DFT results

Na5TaO5 [C2/c]
functional: r2SCAN, averaged at 300 K
mean hole mass: 10.43 mₑ

CsLuO2 [R32]
functional: r2SCAN
remark: without LO-TO splitting
highest zone-center phonon: 733 cm⁻¹

Ti2O4·3H2O [C2], start: r²SCAN
functional: GW (G0W0@r2SCAN)
calculated band gap: 5.19 eV

NaHf2N3 [Immm]
functional: r2SCAN
electronic permittivity: 8.13
lowest optical vibration at Γ: 112 cm⁻¹
highest vibration at Γ, with the longitudinal shift: 647 cm⁻¹
mean frequency of the polar vibrations: 174 cm⁻¹

Hg2UO4 [P2/m]
functional: r2SCAN+D4
holes' least distance to the next band, among the states near their edge: 0.38 eV
hole mass in the lightest direction: 1.17 mₑ
hole mass in the heaviest direction: 11.02 mₑ
holes' distance to the next band at their edge: 0.88 eV

Li2TiGeB2O8 [I-4]
functional: r2SCAN
volume: 10.3 Å³ per atom

BaSn4SbSe4 [R-3m]
functional: PBE
volume: 30.0 Å³ per atom

SrAl4 [I4/mmm]
functional: r2SCAN
width of the hyperbolic range of photon energy: 0.27 eV
chroma C*: 5
lightness L*: 82
redness a*: 1
yellowness b*: -5
least plasma energy over polarisations: 2.45 eV

Cs2SiAsP [C2/m]
functional: r2SCAN+rVV10
density: 3.96 g/cm³
energy above competing phases: -1 meV/atom
cohesive energy: 3.23 eV/atom

Zn2P2Se6 [P-31c]
functional: r2SCAN
electron effective mass: 0.21 electron masses

Hf3RhN [Cmcm]
functional: r2SCAN
volume: 16.2 Å³ per atom

K3AgO2 [Ibam], temperature: 300
functional: Boltzmann equation in PET-MAD, on a structure that the potential relaxed and DFT didn't
share of the lattice thermal conductivity that is tunnelling between modes at 300 K by the Boltzmann equation in a learned potential: 20 %
share of the heat-carrying phonons' scattering that is by four-phonon collisions at 300 K by the Boltzmann equation in a learned potential: 14 %
free path beyond which half of the heat is carried at 300 K by the Boltzmann equation in a learned potential: 3.6 nm

Ir2ZnGa [Fm-3m]
functional: PBEsol
phonon-limited resistivity at 300 K along the best direction: 3.01 μΩ cm
ratio of the highest to the lowest resistivity by direction: 1.00
phonon-limited resistivity at 77 K by Ziman's formula: 0.54 μΩ cm
rise of the phonon-limited resistivity with temperature at 300 K: 0.35 % per K
Drude lifetime of the electrons at 300 K: 35.1 fs
plasma energy in PBEsol: 6.80 eV

CaYPt2 [Fm-3m]
functional: r2SCAN, from the optical spectrum
plasma energy of the free electrons: 6.52 eV

PbSc2Br4Cl4 [P2]
functional: rev-vdW-DF2
calculated least direct gap: 2.45 eV

LiPS2 [Cc]
functional: r2SCAN
volume: 19.1 Å³ per atom

NbON [I4_1md]
functional: optB86b-vdW
volume: 13.2 Å³ per atom
expt.: NbON (P21/c): volume = 10.65 Å³/atom (diffraction)

BaPb2F6 [I4/mmm]
functional: HSE06
calculated band gap: 5.48 eV

Ba2GeBr6 [P31m]
functional: r2SCAN+rVV10
largest coupling of a longitudinal thickness vibration: 2.8 %
largest longitudinal piezoelectric strain coefficient: 11.5 pC/N
largest longitudinal piezoelectric stress coefficient: 0.37 C/m²
largest longitudinal piezoelectric voltage coefficient: 114.0 mV m/N
hydrostatic piezoelectric coefficient: 4.6 pC/N
largest piezoelectric shear coefficient: 21.6 pC/N

La4PoO4Se [P4/mmm]
functional: HSE06
calculated least direct gap: 2.41 eV

CsBr2F [P4/mmm]
functional: r2SCAN+rVV10
formation energy: -1.51 eV per atom

CaNi3Zn2 [Cmmm]
functional: r2SCAN
formation energy: -0.25 eV per atom

BaSrS2 [R-3m]
functional: HSE06
calculated least direct gap: 3.53 eV
density: 3.99 g/cm³
energy above competing phases: 13 meV/atom

Cu6W5S10Br6 [Cm]
functional: r2SCAN+rVV10 with independent particles and HSE06's gap
electronic permittivity by independent particles: 7.15
spread of the onset of absorption between polarisations: 0.06 eV
limiting solar efficiency of a film 500 nm thick: 7.6 %
absorption coefficient at 589 nm: 0.00 per μm